Simulation summary

LaScZn2 (P4/mmm, no. 123) was studied in DFT-PBEsol, where its formation energy equals -0.3 eV/atom. Within HISS, ZrCo3B (Pm-3m) is found to have a calculated band gap of 0.0 eV. RaMgSbH (P3m1, no. 156) was studied in DFT-PBEsol, where its calculated smallest direct gap equals 1.921 eV. Within mBEEF, YLuGe2O7 (C2) is found to have a volume of 14 Å³/atom. Ti2RuMoN2 (Imm2) was studied in DFT (r2SCAN), where its formation energy equals -0.9 eV/atom. Within TM, Ti2W2CN (I-4m2, no. 119) is found to have a calculated band gap of 0.0 eV. Within PET-OMAD-S (machine-learned potential), Ti2GaGe3 (Amm2, no. 38) is found to have a shear modulus (Hill average) of 76.56 GPa, a Young's modulus (Hill average) of 187.4 GPa, a Poisson's ratio (Hill average) of 0.224, a longitudinal speed of sound in a polycrystal of 5.615 km/s, a transverse speed of sound in a polycrystal of 3.348 km/s and an elastic Debye temperature of 442.2 K. Within SevenNet-0 (machine-learned potential), Ag2HgGeS3Te (Cm, no. 8) is found to have a lowest optical phonon at the zone centre (negative if imaginary) of 22.61 cm⁻¹. KGeO3 (P4mm, no. 99) (lattice fixed to that of KSnO3) was studied in DFT-PBEsol (remark: doubtful: the average over energy may be far from the value at the Fermi level itself, and can even change the other way), where its density of states within about 0.2 eV of the Fermi level equals 1.699 states/eV per atom. Within PET-OMAD-S (machine-learned potential), K3Na3Sb2AsH3 (R3) is found to have a transverse speed of sound in a polycrystal of 1.662 km/s and an elastic Debye temperature of 185.0 K. ZrAgGa2 (P4/mmm) was studied in LAK, where its volume equals 19 Å³/atom. Within MACE-MPA-0+D3(BJ) (machine-learned potential), AlHfTaO6 (P4_2nm, no. 102) is found to have a formation energy of -3.3 eV/atom. V5Pt (Cmmm, no. 65) was studied in DFT (LDA), where its density of states within about 0.2 eV of the Fermi level equals 0.880 states/eV per atom. Within r²SCAN+rVV10+SOC, HfSn2 (I4/mmm, no. 139) is found to have a volume of 22 Å³/atom. Within AM05, Mg2Zn3Al (R-3m, no. 166) (remark: doubtful: it includes the strain energy of another functional's geometry) is found to have a formation energy of -0.1 eV/atom. Within optB86b-vdW, Ga4Al3PAs6 (R3m) (+3% uniaxial strain along [0001], other dimensions held) is found to have a calculated smallest direct gap of 0.609 eV. Within r²SCAN+D3(BJ), VMoS4 (Pm, no. 6) (lattice fixed to that of ZrMoS4) is found to have a density of states within about 0.2 eV of the Fermi level of 0.469 states/eV per atom. Within hybrid DFT (HSE06), NbMo (C2/m, no. 12) is found to have a density of states within about 0.2 eV of the Fermi level of 0.533 states/eV per atom. Cu2NiSnO4 (P2/m, no. 10) was studied in hybrid DFT (HSE06), where its calculated band gap equals 2.0 eV. LaCo2B2 (I4/mmm, no. 139) (-3% (001) biaxial strain) was studied in DFT (r2SCAN), where its lowest optical phonon at the zone centre (negative if imaginary) equals 123.7 cm⁻¹, its resistivity from phonons at 300 K (in the basal plane) equals 22.56 μΩ cm, its resistivity from phonons at 300 K (along c) equals 17.86 μΩ cm, its electron-phonon coupling constant λ equals 0.335 and its electrons' mean free path at 300 K equals 7.068 nm. Experimentally, unstrained LaCo2B2 (I4/mmm) has a resistivity of 70 μΩ cm (polycrystal, 300 K, DC four-probe). Within SevenNet-l3i5 (machine-learned potential), AuPbAs (P3m1, no. 156) (lattice fixed to that of AuSbAs) is found to have a lowest optical phonon at the zone centre (negative if imaginary) of 70.27 cm⁻¹. Within PET-OMat-S (machine-learned potential), BaSr2In3Sn3H3 (R3, no. 146) is found to have a shear modulus (Hill average) of 21.82 GPa, a Young's modulus (Hill average) of 54.09 GPa, a highest zone-centre vibration of the computed cell of 1081 cm⁻¹, an energy of mixing from BaInSnH and SrInSnH in the P3m1 structure of 0.460 meV/atom, a Poisson's ratio (Hill average) of 0.240 and a longitudinal speed of sound in a polycrystal of 3.422 km/s. NbWTa2Si4 (Pmm2) was studied in DFT (LDA), where its calculated band gap equals 0.0 eV. Within BLYP, Cs2AgRhF6 (Fm-3m, no. 225) (remark: without LO-TO splitting) is found to have a highest zone-center phonon of 447 cm-1. RuRh2Pt (I-4m2, no. 119) (+1.5% [001] uniaxial strain) was studied in hybrid DFT (HSE06), where its lowest optical phonon at the zone centre (negative if imaginary) equals 138.3 cm⁻¹. Within DFT-PBEsol, Sc2InN3 (I4/mmm, no. 139) (pressurized to 10 GPa) (remark: without LO-TO splitting) is found to have a highest zone-center phonon of 602 cm-1. Within BEEF-vdW, In3AsS2Se4 (Cm) is found to have a calculated smallest direct gap of 0.878 eV. Ga4AlN3As2 (Imm2, no. 44) was studied in DFT-PBEsol, where its formation energy equals -0.4 eV/atom. Ba4AsBiO (I4mm, no. 107) was studied in SevenNet-l3i5 (machine-learned potential), where its volume equals 37 Å³/atom. MgPb2S3 (Immm) was studied in PET-OMat-S (machine-learned potential) (remark: without LO-TO splitting), where its highest zone-center phonon equals 234 cm-1. Cu2In (C2/c) was studied in DFT (r2SCAN), where its volume equals 15 Å³/atom. Within DFT-PBEsol, InSn (P4/mmm) (+2% uniaxial strain along [100]) (remark: doubtful: the k-mesh, or the interpolation on it, may be too coarse) is found to have an energy relative to the unstrained cell of 2.344 meV/atom and a uniaxial stress, positive in tension of 1.349 GPa.